First-principles data

* WP in P6₃/mmc, hexagonal, atoms initially in the NiAs-type arrangement: PBEsol resistivity at 300 K 17.2 μΩ cm [experiment: WP (orthorhombic MnP-type (B31), Pnma): resistivity = 40 μΩ cm (single crystal, 295 K, four-probe resistivity)]
* Mg₂AuAg in P4/mmm, tetragonal: PBEsol resistivity at 300 K 5.0 μΩ cm
* V3W5 in Im-3m: r²SCAN resistivity at 300 K 4.7 μΩ cm
* IrRh in R3̄m, rhombohedral: PBEsol resistivity at 300 K 5.2 μΩ cm
* Hf₃ZrCN₂ in I4mm, tetragonal, lattice parameters set to Hf₃NbCN₂ values: r²SCAN resistivity at 300 K 35.5 μΩ cm
* SrZnIn2Sn in I4mm: PBEsol resistivity at 300 K 31.6 μΩ cm
* Ba₂Ag in R3̄m, rhombohedral: r²SCAN resistivity at 300 K 66.4 μΩ cm
* Ta₂Al in Fmmm, orthorhombic, lattice parameters set to Mo₂Al values: r²SCAN resistivity at 300 K 18.8 μΩ cm [experiment: unstrained Ta2Al (P42/mnm): resistivity = 462 μΩ cm]
* Mo3TiC2Ge2 in P3m1, on the lattice of Nb3TiC2Ge2: PBEsol resistivity at 300 K 34.8 μΩ cm
* Ru₂Rh in R32, rhombohedral: PBEsol resistivity at 300 K 10.1 μΩ cm
* Ta2Ru in P-3m1: PBEsol resistivity at 300 K 12.9 μΩ cm
* Nb₂W₂RuC₅ in P3m1, trigonal: PBEsol resistivity at 300 K 34.1 μΩ cm
* Cu₂Pt in Fd3̄m, cubic: PBEsol resistivity at 300 K 5.1 μΩ cm
* V₆CN₂ in P312, trigonal: PBEsol resistivity at 300 K 28.4 μΩ cm
* SrMgPt₂Sn in I4̄m2, tetragonal: r²SCAN resistivity at 300 K 14.4 μΩ cm
* Nb₄VC₂N₃ in P6̄m2, hexagonal: PBEsol resistivity at 300 K 37.0 μΩ cm
* Sr₄Zn in Pm3̄m, cubic, lattice parameters set to Sr₄Ag values: r²SCAN resistivity at 300 K 61.7 μΩ cm
* Ba₂Pd₃P in Pmm2, orthorhombic: PBEsol resistivity at 300 K 72.5 μΩ cm
* Mo₃Ni in Cmmm, orthorhombic: r²SCAN resistivity at 300 K 15.8 μΩ cm
* Ir₂Cu₃Al₃ in P6̄2m, hexagonal: r²SCAN resistivity at 300 K 13.3 μΩ cm
* Hf₄GaSnN₂ in P6̄m2, hexagonal: r²SCAN resistivity at 300 K 24.4 μΩ cm
* Ca2Sb in P4/nmm: r²SCAN (remark: doubtful) resistivity at 300 K 147.3 μΩ cm
* TiV₂C in Cmcm, orthorhombic: r²SCAN resistivity at 300 K 48.0 μΩ cm
* Ti₂NbCN₂ in Imm2, orthorhombic: r²SCAN resistivity at 300 K 22.4 μΩ cm
* Y₆O in P3̄1m, trigonal: PBEsol resistivity at 300 K 70.1 μΩ cm
* Hf₂TiC₃ in I4/mmm, tetragonal, lattice parameters set to Hf₂ZrC₃ values: r²SCAN resistivity at 300 K 34.8 μΩ cm
* ScTa2Ga4 in I4/mmm: r²SCAN resistivity at 300 K 29.9 μΩ cm
* Mo₄GaGeC₂ in P6̄m2, hexagonal: r²SCAN resistivity at 300 K 37.7 μΩ cm
* V₃Ag₄ in P6/mmm, hexagonal, lattice parameters set to V₃Pd₄ values: PBEsol resistivity at 300 K 40.3 μΩ cm
* CuRh₂Pt in I4/mmm, tetragonal, lattice parameters set to IrRh₂Pt values: PBEsol resistivity at 300 K 15.0 μΩ cm
* YIrZn in Cmcm, orthorhombic: PBEsol resistivity at 300 K 25.5 μΩ cm
* Ni2GaAl in Fm-3m: r²SCAN resistivity at 300 K 7.2 μΩ cm